Simulation summary

GFN1-xTB (tight binding) run on CuPt-ordered In2PAs [R3m] finished: wavenumber of the lowest-lying optical phonon at the Brillouin zone centre (negative if imaginary) = 28.85 1/cm
HSE06@PBE run on K5 Na1 Te3 [P-62m, hexagonal], at the lattice parameters of K5NaSe3 finished: calculated bandgap energy = 2.10 eV
PBEsol run on Al5 In1 N5 Sb1 [P3m1, trigonal] finished: DOS near EF (about ±0.4 eV) = 0.128 states/eV per atom
r2SCAN run on Heusler Ni2MgIn finished: DOS near EF (about ±0.2 eV) = 0.610 states/eV per atom, ⟨vF⟩ = 5.687 10⁵ m/s
PET-OMAD-S (machine-learned potential) run on As1 In5 N2 P2 [I-4m2, tetragonal], +1% (001) biaxial strain finished: average volume per atom = 21.7 Å³ per atom
LDA run on manganese(II) oxide [I-4m2, tetragonal], -0.75% (001) biaxial strain finished: length of lattice vector a = 3.246 Å, lattice parameter c = 4.277 Å, theoretical density = 5.229 g/cm³, mean NN distance = 1.943 Å, minimum first-shell coordination distance d_min of O = 1.943 Å, longest O–neighbour distance in the first coordination sphere = 1.943 Å [expt.: unstrained MnO (manganosite, Fm-3m): density 5.36 g/cm³]
PBEsol run on Hg2 Se3 Zn1 [I-4m2, tetragonal] finished: heat of formation = -0.34 eV atom⁻¹
GFN1-xTB (tight binding) run on Ir7Pt [Cmmm], +2.4% biaxial strain in the (010) plane finished: average volume per atom = 16.0 Å³ per atom
WC run on As1 Bi1 Ca3 [Pm-3m, cubic] finished: average volume per atom = 32.4 Å³ per atom
PET-OMat-S (machine-learned potential) run on Al8 As10 Ga1 In1 [Cm, monoclinic], +1% (100) biaxial strain finished: strain energy per atom = 2.050 meV atom⁻¹, mean biaxial stress (tension positive) = 1.349 GPa
SevenNet-l3i5 (machine-learned potential) run on Hg3 Mg2 Te5 [Imm2, orthorhombic] finished: heat of formation = -0.45 eV atom⁻¹
PBEsol run on Al1 In1 O3 [Imma, orthorhombic] finished: wavenumber of the lowest-lying optical phonon at the Brillouin zone centre (negative if imaginary) = 15.74 1/cm, average electronic part of the relative permittivity = 4.456, direction-averaged n(0) = 2.111
r2SCAN run on Ni3 Pb2 S2 [R-3m, rhombohedral], +2% (0001) biaxial strain, out-of-plane dimension fixed finished: strain energy per atom = 5.621 meV atom⁻¹, mean biaxial stress (tension positive) = 2.610 GPa
PBE run on LiCaAlF6 [P-31c], +1% biaxial strain in the (0001) plane finished: lattice strain perpendicular to the (0001) planes = -0.927 %
PET-OMat-S (machine-learned potential) run on GaTaC2 [P63mc] finished: wavenumber of the lowest-lying optical phonon at the Brillouin zone centre (negative if imaginary) = 65.10 1/cm
PBE run on Al1 C1 Cr1 Nb1 [P6_3mc, hexagonal] finished: heat of formation = -0.34 eV atom⁻¹
MACE-MPA-0 (machine-learned potential) run on As1 Ge1 Ni1 [F-43m, cubic] finished: average volume per atom = 16.7 Å³ per atom
r²SCAN+rVV10 run on N3 Nb1 Ta2 [P-6, hexagonal], +1% (10-10) biaxial strain (remark: doubtful) finished: DOS near EF (about ±0.2 eV) = 0.094 states/eV per atom
PBE run on H4 Li2 Pd1 [I4/mmm, tetragonal], +3% (001) biaxial strain finished: average volume per atom = 10.0 Å³ per atom
r²SCAN+D3(BJ) run on Re1 S2 Ta1 Te2 [P3m1, trigonal] finished: heat of formation = -0.45 eV atom⁻¹
PBE+D3(BJ) run on 3R-molybdenum disulfide [R3m, rhombohedral], 1.5 GPa finished: average volume per atom = 16.7 Å³ per atom [expt.: MoS2 (R3m) at ambient pressure: volume 17.73 Å³/atom (diffraction)]
PBE run on Cu1 Ni1 O2 [P2/m, monoclinic], at the lattice parameters of MnNiO2 finished: DOS near EF (about ±0.4 eV) = 0.476 states/eV per atom, highest spin moment of any atom = 1.399 Bohr magnetons
PBE run on lead sesquioxide [Cmcm, orthorhombic] finished: calculated bandgap energy = 0.90 eV
PBEsol run on Ti2NbN3 [Immm] finished: DOS near EF (about ±0.4 eV) = 0.417 states/eV per atom, energy difference ΔE with respect to the Pmmm ordered configuration = -8.679 meV atom⁻¹
WC run on C2 Ta1 Ti1 [R-3m, rhombohedral] finished: DOS near EF (about ±0.2 eV) = 0.293 states/eV per atom
r2SCAN run on As2 Ga1 In2 Sb1 [P3m1, trigonal] finished: DOS near EF (about ±0.2 eV) = 0.049 states/eV per atom
PBE+D3 run on cubic potassium antimonide finished: electron effective mass = 0.12 m0
PBE run on Mg1 Zn1 [R-3m, rhombohedral] finished: average volume per atom = 18.8 Å³ per atom
r2SCAN run on S1 Se3 Sn2, two-dimensional (2D) nanosheet finished: length of lattice vector a = 6.571 Å, b-axis lattice constant = 7.589 Å, mean NN distance = 2.649 Å, thickness d from the bottommost to the topmost atom = 3.183 Å
PBE run on WC-type niobium nitride, +1% (0001) biaxial strain, out-of-plane dimension fixed finished: mean NN distance = 2.248 Å, minimum first-shell coordination distance d_min of Nb = 2.248 Å, longest Nb–neighbour distance in the first coordination sphere = 2.248 Å
PBE+D3(BJ) run on Nb2O5 [P21/m] finished: total-energy difference E − E_C2/c = 58.46 meV atom⁻¹
GW (G0W0@PBE) run on Bi2O2Se [I4/mmm], -4.5% uniaxial strain along [001] finished: calculated bandgap energy = 0.84 eV